crystal; space group; system; experiment; theory; remark; result
tetragonal Sc₂PdSb₃; #115; -; -; PET-OMat-S (machine-learned potential); -; K0 64 GPa
orthorhombic MnAu₅; #38; -; -; r²SCAN; not the ground state; ΔEf -0.11 eV atom⁻¹
Mg2GeO4; Cmc21; -; Mg2GeO4 (spinel, Fd-3m): optical gap 5.1 eV (film, spectroscopic ellipsometry); PBEsol; -; calculated Eg 3.33 eV
cubic PuSi₃; #221; -; -; HSE06; "not the ground state; doubtful"; "isotropic Poisson ratio (VRH) 0.263; speed of sound (longitudinal, polycrystalline) 4.554 km s⁻¹; shear sound speed (polycrystalline) 2.581 km s⁻¹; elastic Debye temperature θD 334.6 K"
tetragonal Zn₄Cu₃; #139; -; -; AM05; -; electronic DOS in a window of about ±0.2 eV centered on the Fermi energy 0.222 states/eV per atom
MnCoZn2; I4/mmm; at 3 GPa; -; PET-OMat-S (machine-learned potential); -; V/N 12.6 Å3/atom
trigonal Ga₈Se₅S₃; #156; -; -; MACE-MPA-0+D3(BJ) (machine-learned potential); without LO-TO splitting; highest phonon wavenumber at q = 0 (without LO–TO splitting) 328 1/cm
tetragonal Mn₄Si₇; #116; uniaxially strained by +1.6% along [001], zero transverse strain; -; HISS; -; me* 1.19 mₑ
trigonal Pt₃SSe₅; #157; -; -; r2SCAN+D3(BJ); -; "lattice parameter a 6.405 Å; lattice constant c 5.232 Å; ρ_calc 9.042 g/cm^3; mean distance to the closest neighbouring atom 2.466 Å"
tetragonal Ti₂ZnGa; #123; biaxial ε∥ = +2.4%, (001) plane; -; TM; -; V/N 15.3 Å3/atom
tetragonal UCo₂Ge₂; #139; biaxial ε∥ = +1.6%, (001) plane; unstrained UCo2Ge2 (I4/mmm): a = 4.008, c = 9.842 Å (diffraction); PBEsol; -; "lattice parameter a 4.029 Å; lattice constant c 9.435 Å; ρ_calc 10.87 g/cm^3; mean distance to the closest neighbouring atom 2.470 Å; shortest Ge–X distance (X in the first shell) 2.312 Å; longest center-to-vertex distance in the Ge coordination polyhedron 2.449 Å"
In4AlN3As2; Cm; -; -; PBEsol; -; electronic DOS in a window of about ±0.2 eV centered on the Fermi energy 0.090 states/eV per atom
orthorhombic MoAu₃; #59; -; -; SevenNet-0 (machine-learned potential); doubtful: it relaxed to a cell whose proportions differ from the given one's by over 8%; "shear modulus (VRH average) 18.07 GPa; Young's modulus E in the Hill approximation 51.91 GPa; isotropic Poisson ratio (VRH) 0.436; speed of sound (longitudinal, polycrystalline) 3.166 km s⁻¹; shear sound speed (polycrystalline) 1.064 km s⁻¹; elastic Debye temperature θD 137.8 K"
tetragonal MgPd₄Pt₄; #139; using the MgPd₄Au₄ cell parameters; -; PBEsol; -; electronic DOS in a window of about ±0.2 eV centered on the Fermi energy 1.308 states/eV per atom
Nb2Co2GeSi; Pmc21; at 8 GPa; -; PBEsol; -; electronic DOS in a window of about ±0.4 eV centered on the Fermi energy 0.543 states/eV per atom
hexagonal LiCa₂AgP₂; #187; -; -; PBEsol; -; me* 0.44 mₑ
Co4PtNi4; I4/mmm; -; -; GAM; doubtful: it includes the strain energy of another functional's geometry; ΔEf -0.01 eV atom⁻¹
tetragonal Na₃CrO₈; #121; -; -; RS-DDH; -; calculated Eg 5.11 eV
trigonal Hf₂SnSSe₅; #156; biaxial ε∥ = +1%, (0001) plane; -; HSE06+D3; -; V/N 25.9 Å3/atom
triclinic C₄H₅N₃O₂; #1; under an applied pressure of 2 GPa; -; HSE12; -; calculated Eg 3.45 eV
tetragonal HfTi₃N₂; #99; uniaxial strain ∥ [001]: +2.25%; -; HSE06; -; "electronic DOS in a window of about ±0.2 eV centered on the Fermi energy 0.334 states/eV per atom; ΔE vs. the undeformed cell 4.629 meV per atom; uniaxial normal stress (compression negative) 5.050 GPa"
AlPO4; Cmcm; -; AlPO4 (P3121): volume 12.86 Å³/atom (diffraction); MS1; -; V/N 9.8 Å3/atom
β-B₂O₃; -; -; B2O3 (P3121): volume 9.05 Å³/atom (diffraction); PBEsol; -; V/N 7.5 Å3/atom
tetragonal ScPb₂TaO₆; #123; under an applied pressure of 8 GPa; -; vdW-DF-cx; doubtful; me* 0.42 mₑ